- V₂WGe₆ (vanadium tungsten germanide) (No. 21): DFT-PBEsol density of states N(E) averaged over approximately EF ± 0.4 eV 0.468 states/eV per atom
- NaAgGa₂S₄ (sodium silver gallium sulfide) (No. 82), V_Ga⁰ defect (site 1 of 2), relative to the pure elements, supercell of 32 atoms: DFT-r2SCAN E_form 5.76 eV
- Ce2SO3 (Pn-3m): SevenNet-0 (machine-learned potential) formation energy -2.71 eV per atom
- RuIrCo₃ intermetallic (No. 44), (010) surface plane, t_film = 7.1 Å: HISS (remark: doubtful) WF 4.39 eV
- TiW₂NbO₈ (titanium tungsten niobium oxide) (No. 47): OFR2 density of states N(E) averaged over approximately EF ± 0.4 eV 0.493 states/eV per atom
- Sn2Ge3Se2Te3 (R3m), (11-20) surface, 8.3 Å film: SCAN calculated minimum direct band gap 0.969 eV
- AgCoF₄ (silver cobalt fluoride) (No. 65), Ir_Co defect, 1 out of 4: r²SCANh (remark: not the ground state; doubtful) calculated maximum bandgap in the neighbourhood of the Fermi energy 0.563 eV
- Sr₂Au₃Al intermetallic (No. 25): DFT-PBEsol V/N 24.6 Å³/atom
- Ta2Pt (I4/mcm): EAM (force field) K0 195 GPa
- tetragonal calcium chloride, (101) surface plane, t_film = 6.9 Å: mBEEF (remark: doubtful: it includes the strain energy of another functional's geometry) E_surf 0.34 J m-2
- Na5HCl4 (I4/mmm), neutral F interstitial, 30-atom cell, from the pure elements: r²SCAN+D3(BJ) E_form -0.42 eV
- Mo₉WGe₄Si₂ (No. 1), W_Mo⁰ defect (site 2 of 8), relative to the pure elements, supercell of 32 atoms: PET-MAD-S 1.6 (machine-learned potential) E_form 0.46 eV
- LaPtGa₃ intermetallic (No. 107), (100) surface plane, t_film = 6.5 Å: DFT-r2SCAN average distance from each atom to its closest neighbor 2.650 Å, distance between the top and bottom atomic planes of the slab 4.652 Å, minimum nearest-neighbour distance 2.465 Å
- In8GaSn6 (R-3), Cd substituting for In (13-fold site), 1 in 16: DFT-r2SCAN density of states N(E) averaged over approximately EF ± 0.4 eV 0.453 states/eV per atom
- LaAuS₂ (lanthanum gold sulfide) (No. 57), Cuᵢ⁰ defect, 32-site supercell: MS1 (remark: doubtful) net spin magnetization integrated over the cell 0.067 Bohr magnetons, largest on-site spin moment 0.003 Bohr magnetons
- L12 NbRu3 (Pm-3m), Al substituting for Ru, 1 in 24: DFT-PBEsol density of states N(E) averaged over approximately EF ± 0.4 eV 1.033 states/eV per atom
- KBiS₂ (potassium bismuth sulfide) (No. 164): DFT-r2SCAN calculated maximum bandgap in the neighbourhood of the Fermi energy 1.589 eV, calculated E_LUMO − E_HOMO 1.589 eV [experimental value: KBiS2 (R-3m): band gap = 1.55 eV (powder, diffuse reflectance)]
- Zr₂HfN₂O₃ (No. 8), V_N⁰ defect (site 3 of 4), relative to the pure elements, supercell of 32 atoms: DFT (LDA) (remark: doubtful: it includes the strain energy of another functional's geometry) E_form 5.24 eV
- AlZr₃C₂ MAX phase, Se_C defect, 1 out of 12: HISS density of states N(E) averaged over approximately EF ± 0.4 eV 0.225 states/eV per atom
- BaSrSi (barium strontium silicide) (No. 216), (110) surface plane, t_film = 10.9 Å: DFT-PBEsol E_surf 0.53 J m-2
- Ti₃Br₂Cl₄ (No. 1): HSE06+D3 calculated energy band gap 1.24 eV
- VWPd₄ intermetallic (No. 123), (101) surface plane, t_film = 10.6 Å: DFT-PBEsol WF 4.61 eV
- Ag₂Ba₂S₂Se (No. 12): PET-OMat-S+D3(BJ) (machine-learned potential) K0 44 GPa
- AuSnBi intermetallic (No. 156), Al_Sn defect, 1 out of 9: DFT-r2SCAN energy of substitution 0.11 eV